Simulation summary

Within hybrid DFT (HSE06), AlBP2 [R3m] (-1% uniaxial strain along [0001]) is found to have a theoretical smallest direct gap of 2.378 eV. Within DFT (r2SCAN), CaIr$_2$BP [I4mm] is found to have a density of states within about 0.2 eV of the Fermi level of 0.235 states/eV per atom, a Drude plasma energy (mean over directions) of 4.112 eV, a Drude plasma energy (in the basal plane) of 3.845 eV, a Drude plasma energy (along c) of 4.599 eV, a resistivity times mean free path, ρλ (mean over directions) of 19.42 10⁻¹⁶ Ω m² and a resistivity times mean free path, ρλ (in the basal plane) of 20.99 10⁻¹⁶ Ω m². SrPt2ZnIn [I-4m2] was studied in DFT (PBEsol), where its resistivity times mean free path, ρλ (in the basal plane) equals 13.12 10⁻¹⁶ Ω m², its resistivity times mean free path, ρλ (along c) equals 13.05 10⁻¹⁶ Ω m², its Poisson's ratio (Hill average) equals 0.384, its longitudinal speed of sound in a polycrystal equals 3.500 km/s, its transverse speed of sound in a polycrystal equals 1.517 km/s and its elastic Debye temperature equals 185.1 K. Within hybrid DFT (HSE06), Ti$_3$Mo$_3$PdAl [R3] is found to have a theoretical band gap of 0.00 eV. Sr$_2$ZnGa$_3$ [Cm] was studied in PET-OMat-S (machine-learned potential), where its volume equals 24.2 Å³/atom. Within DFT (r2SCAN), Au$_3$Zn [Cmmm] (at the lattice parameters of Au$_3$Ag) is found to have a mean distance to the nearest neighbour of 2.906 Å and a mean distance from the Zn site to its 12 nearest neighbours of 2.911 Å. In experiments on TaSe2 (P63/mmc), the volume is 21.75 Å³/atom (diffraction). Within r2SCAN+D3(BJ), 1T-TaSe$_2$ [P-3m1] is found to have a volume of 22.0 Å³/atom. Cu$_2$ZnAl$_2$Se$_5$ [Cm] was studied in MACE-MPA-0 (machine-learned potential), where its lowest optical phonon at the zone centre (negative if imaginary) equals 46.80 cm⁻¹. Within DFT (PBEsol), Ga2Al2AsP3 [P3m1] (remark: without LO-TO splitting) is found to have a top optical phonon of 435 cm-1. Within WC, KCd$_2$InSe$_4$ [I-42m] (remark: doubtful: it relaxed to a cell whose proportions differ from the given one's by over 8%; without LO-TO splitting) is found to have a top optical phonon of 226 cm-1. In$_2$GaAlSb$_3$As [P1] was studied in SCAN (remark: doubtful: it includes the strain energy of another functional's geometry), where its energy of formation equals -0.23 eV/atom. Cs$_2$LiInI$_4$ [P2/m] was studied in DFT (PBEsol), where its mean electron mass equals 0.51 m_e. Within DFT (r2SCAN), CuAgSn$_2$N$_2$O$_2$ [Pm] (at the lattice parameters of CuAgGe$_2$N$_2$O$_2$) is found to have a lowest optical phonon at the zone centre (negative if imaginary) of -39.85 cm⁻¹. Ta$_3$NbC$_2$N$_2$ [Pmm2] was studied in hybrid DFT (HSE06), where its density of states within about 0.2 eV of the Fermi level equals 0.368 states/eV per atom. NiAuBi$_3$ [P2$_1$/m] (sheared by +6.75% between the [010] and [001] axes) was studied in mBEEF, where its density of states within about 0.2 eV of the Fermi level equals 0.430 states/eV per atom. Mg$_2$Co$_3$Ga [R-3m] was studied in LDA (VWN), where its net moment equals 0.57 μB/atom.